Relaxed structures from a DFT study of Er on Mo's site in MoS2 (R3m)

They can include metastable forms and reference structures, such as a clean host or a free molecule. Learned potentials proposed many of the starting structures, and made any amorphous part.

A periodic cell (ErMo15S32, charge -2, net moment 1 μB), relaxed in HSE06:
48
Lattice="6.3508 -3.6667 -6.1949 0 7.3333 -6.1949 6.3508 3.6667 6.1949" pbc="T T T"
S 6.353 -1.62 -7.789
S 4.761 0.971 -7.752
S 7.946 0.971 -7.751
S 3.215 3.642 -7.752
S 9.492 3.642 -7.751
S 6.353 3.669 -7.756
S 1.766 6.318 -7.796
S 10.94 6.319 -7.797
S 4.811 6.403 -7.748
S 7.895 6.403 -7.748
Mo 4.756 -0.823 -6.205
Mo 7.95 -0.822 -6.204
Mo 3.189 1.841 -6.204
Mo 9.518 1.842 -6.203
Mo 6.354 1.862 -6.204
Mo 1.654 4.526 -6.208
Mo 11.054 4.528 -6.208
Mo 4.789 4.572 -6.207
Mo 7.919 4.572 -6.207
Mo 3.264 7.301 -6.206
Mo 9.444 7.302 -6.207
S 4.76 0.972 -4.654
S 7.946 0.973 -4.653
S 3.216 3.642 -4.658
S 9.492 3.644 -4.657
S 6.354 3.671 -4.657
S 4.812 6.401 -4.661
S 7.896 6.402 -4.661
S 6.353 -1.623 -4.621
S 1.768 6.317 -4.618
S 10.939 6.318 -4.617
S 3.165 1.831 -1.523
S 6.351 1.839 -1.537
S 9.539 1.832 -1.524
S 4.765 4.585 -1.537
S 7.94 4.586 -1.538
S 6.352 7.342 -1.528
Mo 6.354 -0.006 -0.009
Mo 4.761 2.75 -0.005
Mo 7.945 2.751 -0.006
Mo 6.353 5.501 -0.006
Er 6.352 10.987 -0.014
S 3.161 1.826 1.504
S 6.354 1.837 1.527
S 9.544 1.827 1.502
S 4.765 4.586 1.529
S 7.942 4.586 1.528
S 6.353 7.35 1.503

A periodic cell (ErMo15S32, charge -3), relaxed in HSE06:
48
Lattice="6.3508 -3.6667 -6.1949 0 7.3333 -6.1949 6.3508 3.6667 6.1949" pbc="T T T"
Er 6.353 3.669 -12.359
S 6.352 -1.652 -7.781
S 1.745 6.328 -7.774
S 10.96 6.329 -7.773
S 4.763 0.954 -7.727
S 7.941 0.954 -7.727
S 3.21 3.647 -7.727
S 9.494 3.648 -7.725
S 6.352 3.666 -7.731
S 4.799 6.403 -7.72
S 7.906 6.403 -7.719
Mo 4.743 -0.84 -6.179
Mo 7.961 -0.84 -6.178
Mo 3.192 1.84 -6.182
Mo 9.513 1.841 -6.181
Mo 6.352 1.853 -6.183
Mo 1.65 4.525 -6.179
Mo 11.055 4.525 -6.178
Mo 4.786 4.571 -6.181
Mo 7.92 4.571 -6.18
Mo 3.254 7.313 -6.176
Mo 6.353 7.32 -6.178
Mo 9.451 7.314 -6.176
S 6.351 -1.635 -4.567
S 4.762 0.958 -4.633
S 7.942 0.958 -4.633
S 3.214 3.641 -4.633
S 9.491 3.641 -4.631
S 6.352 3.664 -4.635
S 1.758 6.318 -4.571
S 10.946 6.319 -4.57
S 4.803 6.4 -4.635
S 7.901 6.401 -4.634
S 3.169 1.829 -1.499
S 6.351 1.833 -1.513
S 9.533 1.829 -1.5
S 4.762 4.585 -1.515
S 7.94 4.586 -1.515
S 6.351 7.345 -1.499
Mo 4.764 2.75 0.018
Mo 7.94 2.751 0.018
Mo 6.352 5.5 0.018
S 3.166 1.828 1.53
S 9.537 1.829 1.529
S 6.352 7.347 1.528
S 6.352 1.833 1.551
S 4.761 4.586 1.551
S 7.943 4.586 1.55

A periodic cell (ErMo15S32, charge -1, net moment 2 μB), relaxed in HSE06:
48
Lattice="6.3508 -3.6667 -6.1949 0 7.3333 -6.1949 6.3508 3.6667 6.1949" pbc="T T T"
S 6.353 -1.629 -7.779
S 3.235 3.633 -7.757
S 9.473 3.633 -7.757
S 6.353 3.665 -7.751
S 1.772 6.312 -7.788
S 10.936 6.313 -7.787
S 4.76 0.963 -7.743
S 7.948 0.962 -7.743
S 4.813 6.403 -7.748
S 7.894 6.402 -7.749
Mo 4.758 -0.829 -6.196
Mo 7.954 -0.832 -6.196
Mo 3.186 1.839 -6.198
Mo 9.523 1.839 -6.198
Mo 6.355 1.858 -6.198
Mo 1.711 4.525 -6.2
Mo 10.998 4.524 -6.2
Mo 4.791 4.572 -6.2
Mo 7.918 4.572 -6.2
Er 0.005 7.319 -6.19
Mo 3.281 7.316 -6.2
Mo 6.355 7.321 -6.199
Mo 9.426 7.312 -6.2
S 6.354 -1.624 -4.611
S 4.759 0.967 -4.649
S 7.95 0.966 -4.649
S 3.238 3.631 -4.64
S 9.471 3.631 -4.64
S 6.354 3.668 -4.65
S 1.783 6.306 -4.605
S 10.925 6.306 -4.606
S 4.816 6.402 -4.648
S 7.892 6.401 -4.647
S 3.173 1.835 -1.522
S 6.354 1.839 -1.53
S 9.536 1.834 -1.521
S 4.772 4.591 -1.535
S 7.936 4.591 -1.535
S 6.354 7.372 -1.507
Mo 4.763 2.757 -0.001
Mo 7.947 2.757 -0.001
Mo 6.355 5.511 -0.001
S 3.172 1.831 1.515
S 6.355 1.837 1.528
S 9.538 1.83 1.513
S 4.771 4.592 1.536
S 7.937 4.591 1.536
S 6.354 7.378 1.495

A periodic cell (ErMo15S32, charge +1), relaxed in HSE06 with forces of up to 0.11 eV/Å left:
48
Lattice="6.3508 -3.6667 -6.1949 0 7.3333 -6.1949 6.3508 3.6667 6.1949" pbc="T T T"
S 6.353 -1.615 -7.757
S 3.256 3.618 -7.768
S 9.452 3.618 -7.771
S 6.353 3.663 -7.752
S 1.802 6.296 -7.77
S 10.907 6.298 -7.772
S 4.828 6.4 -7.756
S 7.877 6.4 -7.759
S 4.753 0.967 -7.736
S 7.955 0.965 -7.737
Mo 4.759 -0.828 -6.19
Mo 7.952 -0.83 -6.191
Mo 3.172 1.841 -6.195
Mo 6.355 1.858 -6.195
Mo 1.763 4.514 -6.201
Mo 10.946 4.512 -6.205
Mo 4.792 4.573 -6.2
Mo 7.916 4.574 -6.202
Mo 3.307 7.317 -6.202
Mo 6.355 7.32 -6.199
Mo 9.398 7.314 -6.205
S 6.354 -1.617 -4.628
S 4.752 0.973 -4.647
S 7.959 0.972 -4.648
S 3.257 3.62 -4.628
S 9.452 3.621 -4.631
S 6.355 3.669 -4.647
S 1.812 6.292 -4.628
S 10.895 6.291 -4.631
S 4.831 6.401 -4.641
S 7.878 6.399 -4.641
S 3.175 1.829 -1.528
S 6.354 1.847 -1.524
S 9.535 1.829 -1.527
S 4.779 4.595 -1.538
S 7.93 4.595 -1.537
S 6.355 7.405 -1.499
Mo 4.748 2.761 0
Mo 7.961 2.761 0
Mo 3.186 5.508 -0.002
Mo 6.355 5.528 -0.003
Er 6.355 10.979 0.002
S 3.178 1.825 1.525
S 6.355 1.845 1.522
S 9.532 1.822 1.523
S 4.782 4.597 1.538
S 7.927 4.596 1.539
S 6.352 7.416 1.482

A periodic cell (ErMo15S32, net moment 3 μB), relaxed in HSE06:
48
Lattice="6.3508 -3.6667 -6.1949 0 7.3333 -6.1949 6.3508 3.6667 6.1949" pbc="T T T"
S 6.354 -1.616 -7.787
S 3.226 3.634 -7.755
S 9.482 3.634 -7.755
S 6.354 3.667 -7.751
S 1.775 6.315 -7.792
S 10.935 6.316 -7.793
S 4.821 6.398 -7.753
S 7.887 6.398 -7.753
S 4.759 0.978 -7.749
S 7.949 0.978 -7.749
Mo 4.756 -0.794 -6.196
Mo 7.953 -0.794 -6.197
Mo 3.18 1.838 -6.197
Mo 6.355 1.862 -6.197
Mo 1.693 4.516 -6.2
Mo 11.016 4.516 -6.201
Mo 4.792 4.573 -6.199
Mo 7.918 4.573 -6.2
Er 0.004 7.333 -6.192
Mo 3.288 7.28 -6.2
Mo 9.422 7.28 -6.201
S 6.354 -1.612 -4.605
S 4.757 0.981 -4.641
S 7.952 0.981 -4.641
S 3.228 3.634 -4.64
S 9.482 3.634 -4.641
S 6.355 3.669 -4.648
S 1.783 6.309 -4.604
S 10.926 6.309 -4.605
S 4.823 6.397 -4.642
S 7.887 6.397 -4.642
S 3.161 1.832 -1.513
S 6.354 1.839 -1.538
S 9.546 1.832 -1.513
S 4.772 4.581 -1.537
S 7.936 4.582 -1.537
S 6.354 7.354 -1.514
Mo 6.355 0 -0.003
Mo 4.769 2.751 0
Mo 7.94 2.751 0
Mo 3.179 5.504 -0.003
Mo 6.355 5.502 -0.001
S 3.159 1.827 1.505
S 6.354 1.837 1.539
S 9.549 1.827 1.505
S 4.773 4.582 1.538
S 7.936 4.582 1.538
S 6.354 7.361 1.502

A periodic cell (ErMo15S32, charge +1, net moment 2 μB), relaxed in DD-RSH-CAM:
48
Lattice="6.3508 -3.6667 -6.1949 0 7.3333 -6.1949 6.3508 3.6667 6.1949" pbc="T T T"
S 6.351 -1.589 -7.786
S 4.752 0.987 -7.759
S 7.949 0.987 -7.759
S 3.225 3.623 -7.767
S 9.476 3.623 -7.768
S 6.35 3.662 -7.763
S 1.798 6.301 -7.802
S 10.906 6.302 -7.804
S 4.83 6.393 -7.77
S 7.871 6.393 -7.77
Mo 4.76 -0.786 -6.206
Mo 7.943 -0.786 -6.206
Mo 6.352 1.862 -6.206
Mo 1.69 4.511 -6.217
Mo 11.014 4.511 -6.219
Mo 4.789 4.57 -6.214
Mo 7.915 4.57 -6.215
Mo 3.299 7.266 -6.216
Mo 9.405 7.266 -6.219
S 3.225 3.63 -4.654
S 9.478 3.631 -4.656
S 6.352 3.671 -4.661
S 4.83 6.393 -4.655
S 7.874 6.393 -4.657
S 6.351 -1.598 -4.636
S 4.75 0.989 -4.65
S 7.953 0.99 -4.65
S 1.797 6.303 -4.634
S 10.905 6.302 -4.635
S 6.351 1.841 -1.551
S 3.152 1.826 -1.524
S 9.549 1.827 -1.525
S 4.77 4.574 -1.548
S 7.932 4.574 -1.548
S 6.351 7.346 -1.534
Mo 6.352 0.005 -0.017
Mo 4.759 2.742 -0.011
Mo 7.944 2.742 -0.011
Mo 3.179 5.499 -0.013
Mo 6.352 5.499 -0.014
Mo 9.524 5.499 -0.012
S 3.151 1.819 1.494
S 6.352 1.837 1.528
S 9.551 1.819 1.493
S 4.772 4.576 1.527
S 7.93 4.576 1.527
S 6.35 7.356 1.489
Er 6.351 3.653 6.169

A periodic cell (ErMo15S32, net moment 1 μB), relaxed in DD-RSH-CAM with forces of up to 0.13 eV/Å left:
48
Lattice="6.3508 -3.6667 -6.1949 0 7.3333 -6.1949 6.3508 3.6667 6.1949" pbc="T T T"
S 6.352 -1.605 -7.772
S 3.234 3.629 -7.755
S 9.472 3.628 -7.756
S 6.353 3.665 -7.752
S 1.79 6.306 -7.789
S 10.911 6.303 -7.789
S 7.878 6.397 -7.758
S 4.761 0.98 -7.741
S 7.953 0.975 -7.741
S 4.824 6.402 -7.748
Mo 4.767 -0.804 -6.194
Mo 7.95 -0.815 -6.194
Mo 3.182 1.839 -6.195
Mo 6.358 1.864 -6.194
Mo 1.706 4.526 -6.202
Mo 11.005 4.516 -6.203
Mo 4.793 4.572 -6.201
Mo 7.915 4.573 -6.201
Mo 3.284 7.297 -6.202
Mo 9.404 7.287 -6.204
S 4.825 6.401 -4.651
S 6.353 -1.609 -4.619
S 4.759 0.984 -4.643
S 7.955 0.979 -4.644
S 3.236 3.633 -4.64
S 9.472 3.632 -4.641
S 6.354 3.673 -4.647
S 1.796 6.304 -4.614
S 10.904 6.3 -4.616
S 7.879 6.396 -4.642
S 3.17 1.833 -1.519
S 6.355 1.843 -1.533
S 9.545 1.827 -1.514
S 4.775 4.587 -1.534
S 7.939 4.586 -1.534
S 6.351 7.363 -1.514
Mo 6.359 -0.001 -0.004
Mo 4.762 2.753 0.001
Mo 7.952 2.752 0.002
Mo 3.18 5.505 0
Mo 6.359 5.508 0
Er 6.349 10.977 -0.004
S 3.168 1.826 1.513
S 6.356 1.84 1.534
S 9.547 1.82 1.508
S 4.776 4.588 1.539
S 7.939 4.587 1.539
S 6.351 7.373 1.499

A periodic cell (ErMo15S32, charge -1), relaxed in DD-RSH-CAM:
48
Lattice="6.3508 -3.6667 -6.1949 0 7.3333 -6.1949 6.3508 3.6667 6.1949" pbc="T T T"
S 6.354 -1.595 -7.765
S 6.354 3.667 -7.754
S 1.785 6.306 -7.778
S 10.925 6.307 -7.78
S 4.759 0.98 -7.744
S 7.949 0.98 -7.743
S 3.22 3.632 -7.745
S 9.488 3.631 -7.745
S 4.822 6.403 -7.743
S 7.887 6.403 -7.744
Mo 4.763 -0.81 -6.194
Mo 7.946 -0.81 -6.193
Mo 3.186 1.838 -6.196
Mo 9.523 1.837 -6.195
Mo 6.355 1.867 -6.197
Mo 1.664 4.527 -6.203
Mo 11.045 4.527 -6.204
Mo 4.793 4.569 -6.203
Mo 7.917 4.57 -6.204
Mo 3.273 7.289 -6.199
Mo 9.437 7.289 -6.201
S 3.223 3.637 -4.654
S 9.486 3.638 -4.654
S 6.355 3.675 -4.65
S 4.824 6.399 -4.657
S 7.887 6.399 -4.657
S 6.354 -1.597 -4.622
S 4.759 0.985 -4.643
S 7.95 0.986 -4.643
S 1.788 6.306 -4.622
S 10.92 6.306 -4.623
S 3.161 1.83 -1.512
S 6.353 1.843 -1.531
S 9.546 1.83 -1.514
S 4.768 4.58 -1.53
S 7.94 4.581 -1.531
S 6.354 7.34 -1.523
Mo 6.356 0 -0.005
Mo 4.759 2.746 0.004
Mo 7.949 2.747 0.003
Mo 6.354 5.498 0.001
Er 6.354 10.988 -0.005
S 3.159 1.824 1.512
S 6.355 1.838 1.535
S 9.548 1.824 1.51
S 4.768 4.584 1.537
S 7.941 4.583 1.537
S 6.354 7.35 1.506

A periodic cell (ErMo15S32, charge -2, net moment 1 μB), relaxed in DD-RSH-CAM:
48
Lattice="6.3508 -3.6667 -6.1949 0 7.3333 -6.1949 6.3508 3.6667 6.1949" pbc="T T T"
S 6.353 -1.613 -7.794
S 4.761 0.972 -7.751
S 7.946 0.972 -7.75
S 3.216 3.641 -7.751
S 9.491 3.641 -7.751
S 6.353 3.668 -7.756
S 1.772 6.315 -7.801
S 10.935 6.315 -7.802
S 4.812 6.403 -7.747
S 7.894 6.403 -7.747
Mo 4.757 -0.821 -6.205
Mo 7.949 -0.821 -6.203
Mo 3.189 1.841 -6.204
Mo 9.518 1.842 -6.202
Mo 6.354 1.862 -6.204
Mo 1.657 4.527 -6.208
Mo 11.051 4.529 -6.208
Mo 4.789 4.571 -6.207
Mo 7.919 4.572 -6.207
Mo 3.265 7.299 -6.206
Mo 9.443 7.3 -6.207
S 4.76 0.973 -4.654
S 7.946 0.974 -4.653
S 3.217 3.641 -4.658
S 9.491 3.643 -4.657
S 6.354 3.671 -4.657
S 4.813 6.4 -4.661
S 7.895 6.402 -4.662
S 6.353 -1.616 -4.616
S 1.773 6.314 -4.614
S 10.933 6.315 -4.613
S 3.164 1.831 -1.522
S 6.351 1.839 -1.536
S 9.54 1.831 -1.524
S 4.765 4.585 -1.537
S 7.939 4.586 -1.538
S 6.352 7.344 -1.527
Mo 6.354 -0.006 -0.009
Mo 4.76 2.75 -0.005
Mo 7.946 2.75 -0.006
Mo 6.353 5.502 -0.006
Er 6.353 10.988 -0.014
S 3.16 1.825 1.502
S 6.354 1.837 1.526
S 9.545 1.826 1.501
S 4.765 4.586 1.529
S 7.942 4.586 1.528
S 6.353 7.352 1.501

A periodic cell (ErMo15S32, charge -3), relaxed in DD-RSH-CAM:
48
Lattice="6.3508 -3.6667 -6.1949 0 7.3333 -6.1949 6.3508 3.6667 6.1949" pbc="T T T"
Er 6.353 3.669 -12.359
S 6.351 -1.644 -7.786
S 1.751 6.325 -7.779
S 10.954 6.326 -7.778
S 4.762 0.955 -7.727
S 7.941 0.955 -7.727
S 3.211 3.646 -7.726
S 9.493 3.647 -7.725
S 6.352 3.666 -7.73
S 4.8 6.403 -7.719
S 7.905 6.403 -7.718
Mo 4.745 -0.838 -6.179
Mo 7.958 -0.838 -6.178
Mo 3.192 1.84 -6.182
Mo 9.513 1.841 -6.181
Mo 6.352 1.854 -6.183
Mo 1.653 4.526 -6.179
Mo 11.052 4.527 -6.178
Mo 4.787 4.57 -6.181
Mo 7.919 4.57 -6.18
Mo 3.255 7.309 -6.176
Mo 6.353 7.32 -6.178
Mo 9.451 7.31 -6.176
S 6.351 -1.628 -4.563
S 4.762 0.959 -4.633
S 7.942 0.96 -4.633
S 3.214 3.64 -4.633
S 9.49 3.641 -4.631
S 6.352 3.664 -4.635
S 1.764 6.314 -4.566
S 10.94 6.316 -4.565
S 4.805 6.399 -4.635
S 7.9 6.4 -4.634
S 3.168 1.828 -1.498
S 6.351 1.833 -1.513
S 9.534 1.828 -1.498
S 4.763 4.585 -1.514
S 7.939 4.586 -1.515
S 6.351 7.348 -1.498
Mo 4.763 2.75 0.018
Mo 7.94 2.75 0.017
Mo 6.352 5.501 0.017
S 3.164 1.827 1.528
S 9.539 1.828 1.527
S 4.762 4.586 1.55
S 7.942 4.586 1.549
S 6.352 7.35 1.526
S 6.352 1.833 1.55

A periodic cell (ErMo15S32, charge -1, net moment 2 μB), relaxed in DD-RSH-CAM:
48
Lattice="6.3508 -3.6667 -6.1949 0 7.3333 -6.1949 6.3508 3.6667 6.1949" pbc="T T T"
S 6.353 -1.622 -7.783
S 3.236 3.632 -7.757
S 9.471 3.632 -7.757
S 6.353 3.665 -7.75
S 1.778 6.309 -7.792
S 10.93 6.31 -7.792
S 4.76 0.964 -7.742
S 7.948 0.963 -7.742
S 4.814 6.403 -7.748
S 7.892 6.402 -7.749
Mo 4.757 -0.829 -6.196
Mo 7.954 -0.831 -6.196
Mo 3.185 1.839 -6.198
Mo 9.524 1.839 -6.198
Mo 6.355 1.858 -6.198
Mo 1.713 4.525 -6.2
Mo 10.996 4.525 -6.2
Mo 4.792 4.572 -6.2
Mo 7.918 4.572 -6.2
Er 0.005 7.318 -6.19
Mo 3.281 7.314 -6.2
Mo 6.355 7.322 -6.198
Mo 9.426 7.311 -6.201
S 6.354 3.668 -4.65
S 6.354 -1.617 -4.607
S 4.759 0.968 -4.649
S 7.95 0.967 -4.649
S 3.239 3.63 -4.639
S 9.47 3.63 -4.64
S 1.79 6.303 -4.601
S 10.919 6.303 -4.602
S 4.818 6.402 -4.648
S 7.891 6.401 -4.647
S 3.172 1.834 -1.522
S 6.354 1.839 -1.53
S 9.536 1.834 -1.521
S 4.772 4.591 -1.535
S 7.936 4.591 -1.535
S 6.354 7.373 -1.506
Mo 4.762 2.757 -0.001
Mo 7.948 2.757 -0.001
Mo 6.355 5.512 -0.001
S 3.171 1.83 1.514
S 6.355 1.837 1.528
S 9.538 1.829 1.512
S 4.772 4.591 1.535
S 7.937 4.591 1.535
S 6.354 7.38 1.494

A periodic cell (ErMo15S32, charge +1), relaxed in DD-RSH-CAM:
48
Lattice="6.3508 -3.6667 -6.1949 0 7.3333 -6.1949 6.3508 3.6667 6.1949" pbc="T T T"
S 6.353 -1.607 -7.759
S 3.256 3.618 -7.768
S 9.452 3.618 -7.77
S 6.353 3.663 -7.751
S 1.808 6.293 -7.775
S 10.901 6.295 -7.777
S 4.829 6.401 -7.756
S 7.876 6.4 -7.759
S 4.753 0.968 -7.735
S 7.956 0.966 -7.736
Mo 4.756 -0.828 -6.19
Mo 7.955 -0.83 -6.19
Mo 3.171 1.841 -6.195
Mo 6.355 1.858 -6.194
Mo 1.76 4.514 -6.201
Mo 10.949 4.513 -6.205
Mo 4.792 4.574 -6.2
Mo 7.916 4.574 -6.202
Mo 3.306 7.315 -6.202
Mo 6.355 7.32 -6.198
Mo 9.399 7.312 -6.205
S 6.354 -1.61 -4.625
S 4.752 0.975 -4.647
S 7.96 0.974 -4.649
S 3.257 3.621 -4.628
S 9.452 3.622 -4.631
S 6.355 3.67 -4.648
S 1.818 6.289 -4.623
S 10.889 6.288 -4.626
S 4.832 6.401 -4.641
S 7.877 6.4 -4.641
S 3.174 1.828 -1.528
S 6.354 1.847 -1.524
S 9.535 1.829 -1.528
S 4.779 4.594 -1.538
S 7.93 4.595 -1.537
S 6.355 7.403 -1.501
Mo 4.748 2.76 0
Mo 7.962 2.76 0
Mo 3.188 5.508 -0.002
Mo 6.355 5.528 -0.004
Er 6.355 10.975 0.002
S 3.178 1.824 1.525
S 6.354 1.845 1.522
S 9.532 1.821 1.523
S 4.782 4.597 1.538
S 7.927 4.596 1.539
S 6.352 7.414 1.483

A periodic cell (ErMo15S32, net moment 3 μB), relaxed in DD-RSH-CAM:
48
Lattice="6.3508 -3.6667 -6.1949 0 7.3333 -6.1949 6.3508 3.6667 6.1949" pbc="T T T"
S 6.354 -1.609 -7.791
S 3.226 3.633 -7.754
S 9.481 3.634 -7.755
S 6.354 3.666 -7.75
S 1.781 6.312 -7.797
S 10.929 6.313 -7.798
S 4.822 6.398 -7.754
S 7.886 6.398 -7.753
S 4.758 0.979 -7.748
S 7.95 0.979 -7.748
Mo 4.757 -0.795 -6.196
Mo 7.953 -0.794 -6.196
Mo 3.178 1.837 -6.197
Mo 6.355 1.861 -6.197
Mo 1.693 4.517 -6.2
Mo 11.016 4.517 -6.201
Mo 4.792 4.574 -6.199
Mo 7.918 4.574 -6.199
Er 0.004 7.333 -6.192
Mo 3.287 7.279 -6.201
Mo 9.422 7.279 -6.201
S 6.354 -1.605 -4.601
S 4.756 0.982 -4.642
S 7.953 0.982 -4.642
S 3.228 3.633 -4.641
S 9.481 3.633 -4.641
S 6.355 3.669 -4.649
S 1.789 6.306 -4.6
S 10.92 6.306 -4.6
S 4.824 6.397 -4.642
S 7.886 6.397 -4.642
S 3.161 1.832 -1.513
S 6.354 1.839 -1.539
S 9.546 1.833 -1.513
S 4.773 4.581 -1.537
S 7.935 4.581 -1.537
S 6.354 7.354 -1.515
Mo 6.355 0 -0.003
Mo 4.769 2.751 0
Mo 7.94 2.751 0
Mo 3.18 5.504 -0.002
Mo 6.355 5.504 -0.001
S 3.159 1.827 1.505
S 6.354 1.837 1.539
S 9.549 1.827 1.504
S 4.773 4.581 1.538
S 7.935 4.581 1.538
S 6.354 7.361 1.502
